tetragonal BaCuTeF (P4/nmm, No. 129) by revTPSS -> lattice parameter a 4.396 angstrom, c-axis length 9.295 angstrom [observed: a = 4.43, c = 9.371 Å (cell quoted from ICSD entry 245624)]
anglesite (lead sulfate) (Pnma, No. 62) by BEEF-vdW -> lattice parameter a 8.595 angstrom, cell length b 5.560 angstrom, c-axis length 7.147 angstrom [observed: a = 8.48 Å (synchrotron powder XRD, on the paper's own axes)]
demicheleite-(Cl) (bismuth sulfochloride) (Pnma, No. 62) by r2SCAN meta-GGA -> lattice parameter a 7.821 angstrom, cell length b 4.001 angstrom, c-axis length 10.388 angstrom [observed: a = 7.75, b = 3.994, c = 9.976 Å (powder X-ray diffraction, on the paper's own axes)]
orthorhombic BaCoF$_4$ (Cmc2$_1$, No. 36) by r2SCANh -> lattice parameter a 4.189 angstrom, cell length b 14.507 angstrom, c-axis length 5.848 angstrom [observed: a = 4.217, b = 14.657, c = 5.866 Å (296 K, diffraction, on the paper's own axes)]
B2 RuGa (Pm-3m) by BLYP -> lattice parameter a 3.080 angstrom [observed: a = 3.01 Å (diffraction)]
marcasite-type iron diselenide (Pnnm, No. 58) by vdW-DF2 -> lattice parameter a 5.021 angstrom, cell length b 6.019 angstrom, c-axis length 3.729 angstrom [observed: a = 4.8 Å (oP6, on the paper's own axes)]
cubic La$_3$Se$_4$ (I$\bar{4}$3d, No. 220) by LAK -> lattice parameter a 9.258 angstrom [observed: a = 9.06 Å (diffraction)]
cubic KOs$_2$O$_6$ (Fd$\bar{3}$m, No. 227) by vdW-DF2 -> lattice parameter a 10.339 angstrom [observed: a = 10.107 Å]
half-Heusler LuPtBi (F$\bar{4}$3m, No. 216) by vdW-DF3-opt2 -> lattice parameter a 6.627 angstrom [observed: a = 6.578 Å (single crystal, X-ray diffraction)]
clinopyroxene LiCrGe$_2$O$_6$ (P2$_1$/c, No. 14) by BLYP -> lattice parameter a 9.736 angstrom, cell length b 8.923 angstrom, c-axis length 5.473 angstrom, unit-cell angle β 102.76 ° [observed: a = 9.792, b = 8.715, c = 5.335 Å (monoclinic pyroxene, low-temperature, 2 K, neutron powder diffraction, on the paper's own axes)]
bismuthinite (Bi2S3) (Pnma) by B3LYP -> lattice parameter a 12.806 angstrom, cell length b 4.053 angstrom, c-axis length 11.457 angstrom [observed: a = 11.345, b = 3.994, c = 11.193 Å (diffraction, on the paper's own axes)]
tetragonal Cr$_5$Ge$_3$ (I4/mcm, No. 140) by rVV10 -> lattice parameter a 9.378 angstrom, c-axis length 4.750 angstrom [observed: a = 9.41, c = 4.78 Å (tetragonal)]
pyrite-type manganese diselenide by BLYP -> lattice parameter a 6.526 angstrom [observed: a = 6.417 Å (pyrite)]
B1 lanthanum monoselenide by vdW-DF2 -> lattice parameter a 6.284 angstrom [observed: a = 6.067 Å (NaCl type (B1), powder, synchrotron x-ray diffraction)]
CsCl-type cesium iodide by r2SCAN+rVV10 -> lattice parameter a 4.537 angstrom [observed: a = 4.562 Å (CsCl structure, x-ray diffraction)]
orthorhombic silver sulfate by BEEF-vdW -> lattice parameter a 5.830 angstrom, cell length b 11.278 angstrom, c-axis length 12.732 angstrom [observed: a = 5.796, b = 10.224, c = 12.667 Å (diffraction, on the paper's own axes)]
1T-HfTe2 (P-3m1) by HSEsol -> lattice parameter a 3.938 angstrom, c-axis length 6.720 angstrom [observed: a = 3.95, c = 6.69 Å (1T)]
rock-salt scandium nitride (Fm$\bar{3}$m, No. 225) by optB86b-vdW -> lattice parameter a 4.487 angstrom [observed: a = 4.51 Å (rock-salt)]
Dy2S3 (Pnma) by DFT (PBE) -> lattice parameter a 7.313 angstrom, cell length b 3.888 angstrom, c-axis length 15.200 angstrom [observed: a = 10.624, b = 3.866, c = 10.444 Å (X-ray diffraction, on the paper's own axes)]
orthorhombic cesium thiocyanate (Pnma, No. 62) by r2SCANh -> lattice parameter a 8.047 angstrom, cell length b 6.312 angstrom, c-axis length 8.407 angstrom [observed: a = 7.978, b = 6.332, c = 8.332 Å (diffraction, on the paper's own axes)]
wurtzite cadmium selenide (P6$_3$mc, No. 186) by RPBE -> lattice parameter a 4.445 angstrom, c-axis length 7.254 angstrom [observed: a = 6.05 Å]
monoclinic KCu$_4$AsS$_4$ (P2$_1$, No. 4) by revPBE+D3 -> lattice parameter a 6.398 angstrom, cell length b 6.203 angstrom, c-axis length 9.366 angstrom, unit-cell angle β 101.81 °
hP12-tungsten diboride (P6$_3$/mmc, No. 194) by optB88-vdW -> lattice parameter a 3.016 angstrom, c-axis length 14.134 angstrom [observed: a = 2.981 Å (powder, 300 K, X-ray diffraction)]
cubic Co$_2$VGa (Fm$\bar{3}$m, No. 225) by BEEF-vdW -> lattice parameter a 5.785 angstrom [observed: a = 5.786 Å (298 K)]
rock-salt YN (Fm-3m) by HSE06 hybrid DFT -> lattice parameter a 4.884 angstrom [observed: a = 4.894 Å (B1)]
CrB-type yttrium monosilicide (Cmcm, No. 63) by revPBE+D3 -> lattice parameter a 4.217 angstrom, cell length b 10.396 angstrom, c-axis length 3.779 angstrom [observed: a = 4.26, b = 10.53, c = 3.83 Å (orthorhombic Cmcm, 300 K, powder XRD, on the paper's own axes)]
phenacite-type lithium tungstate by PBE+U -> lattice parameter a 14.557 angstrom, c-axis length 9.698 angstrom [observed: a = 14.361 Å (trigonal, 300 K, powder XRD)]
YAG (YAG) by rVV10 -> lattice parameter a 12.141 angstrom [observed: a = 12 Å (cubic)]
hexagonal thorium disilicide (P6/mmm, No. 191) by DFT (PBEsol) -> lattice parameter a 4.095 angstrom [observed: a = 4.136, c = 4.126 Å (AlB2 type, high-temperature phase)]
Tl4Ta2S11 (P-1) by PBE+D3 (remark: D3 may have made this false) -> lattice parameter a 8.090 angstrom, cell length b 8.874 angstrom, c-axis length 13.239 angstrom, α 71.14 °, unit-cell angle β 89.33 °, unit-cell parameter γ 85.73 °
dolomite calcium magnesium carbonate (R$\bar{3}$, No. 148) by HSEsol -> lattice parameter a 4.777 angstrom, c-axis length 15.843 angstrom [observed: a = 4.812, c = 16.02 Å (diffraction)]
CeNi2Al3 (P6/mmm) by LAK -> lattice parameter a 5.343 angstrom, c-axis length 4.082 angstrom [observed: a = 5.329, c = 4.052 Å (polycrystal, powder X-ray diffraction)]